crystal  symmetry  system  functional  remark  result  expt.
indium monoantimonide  -  film, in (110) orientation,, about 9 Å thick, with As for the outermost Sb  HSE06@PBE  -  calculated smallest direct gap 0.943 eV  -
NbWO4  Cmmm, orthorhombic  Nb_{W}⁰, 24-atom cell, from the pure elements  RPBE  doubtful: it includes the strain energy of another functional's geometry  defect formation energy -1.94 eV  -
boron nitride  -  V_{N}⁰ in a sheet, under +1.6% of biaxial strain in its plane, 32-atom cell  PBE  -  electron affinity 2.61 eV  -
ordered WS0.5Se1.5  P3m1, trigonal  H_{i}⁰, 24-atom cell  PBE+D3(BJ)  -  largest shift of a host atom 0.085 Å  -
cobalt distannide  -  film, in (101) orientation,, about 8 Å thick  r2SCAN  -  calculated band gap 0.00 eV  -
sudburyite (palladium monoantimonide)  P63/mmc, hexagonal  -  PBEsol  -  lattice constant a 4.086 Å; lattice constant c 5.571 Å  a = 4.07, c = 5.582 Å (NiAs type)
(010)-oriented TiGeSi surface  Fdd2, orthorhombic  10.8 Å film  PBE  -  work function 3.83 eV  -
Pb3SSeTe  P3m1  -  PET-OMAD-S (machine-learned potential)  -  lowest optical phonon at the zone centre (negative if imaginary) 40.57 cm⁻¹  -
Mg2Ag  -  film, in (001) orientation,, about 10 Å thick  PBEsol  -  lattice constant a 3.322 Å; mean distance to the nearest neighbour 2.812 Å; height between the outermost atoms 8.331 Å  -
(0001)-oriented hexagonal trisodium phosphide surface  P63/mmc, hexagonal  17.5 Å film  PBEsol  -  electron affinity 2.19 eV  -
palladium diantimonide  Pa-3, cubic  -  PET-MAD-S 1.6 (machine-learned potential)  -  volume 23.3 Å³/atom  volume = 22.45 Å³/atom (diffraction)
TiMo5  P2/m  -  PW91  doubtful: it includes the strain energy of another functional's geometry  energy of formation -0.09 eV/atom  -
magnesium germanium nitride  P3m1, trigonal  -  PBE  -  lattice constant a 3.244 Å; lattice constant c 5.418 Å  -
NbWMoSi6  Fmm2, orthorhombic  V_{Si}⁰ (next to 1 Mo, 3 Nb, 5 Si and 1 W), 27-atom cell, from the pure elements  PBEsol  -  defect formation energy 3.26 eV  -
LaTaO4  P2/c  (010) surface, 17.0 Å film  r2SCAN  -  calculated smallest direct gap 4.466 eV  -
CuGaSSe  Cc  neutral Se vacancy, under +0.75% of biaxial strain in the (001) plane ({001} on the underlying tetragonal axes), 32-atom cell  PBE  -  mean outward shift of the defect site's first shell of neighbours 0.035 Å; largest shift of a host atom 0.617 Å  -